Simulation summary

| Formula | Space group | Case | observed | Theory | Remark | Result |
|---|---|---|---|---|---|---|
| 3C-SiC | F-43m | at 5 GPa | SiC (3C (zinc blende), F-43m) at ambient pressure: highest zone-centre phonon 797.5 cm⁻¹ (292 K, FTIR reflectance) | PW91 | without LO-TO splitting | top zone-centre optical mode 794 cm-1 |
| AgScF4 | P4/mmm | at 16 GPa | - | PBEsol | - | relative change in volume ΔV/V_0 -16.42 % |
| Mg2CdZnO4 | Imm2 | - | - | PBE+D3 | doubtful: it includes the strain energy of another functional's geometry | energy measured from that of the P4mm ordering with an unlike-pair fraction of 29% -6.459 meV atom⁻¹ |
| tetragonal Co3Pt2Ni3 | #99 | - | - | PBE | - | magnetic moment 1.00 μB/atom |
| tetragonal MnCoPt3Ni3 | #115 | - | - | PET-OMat-S (machine-learned potential) | - | formation enthalpy -0.17 eV atom⁻¹ |
| MgCl2 | Pnnm | - | MgCl2 (R-3m): band gap 9.2 eV | HSEsol | - | calculated electronic band gap 6.30 eV |
| trigonal WMoAl10 | #149 | - | - | PBEsol | - | DOS within ~0.4 eV of E_F 0.189 states/eV per atom |
| titania-II | - | at 6 GPa | TiO2 (anatase, I41/amd) at ambient pressure: electron mass 1 m_e (smallest effective mass, slightly oxygen-deficient) | PBE | doubtful | electron effective mass 2.06 m0 |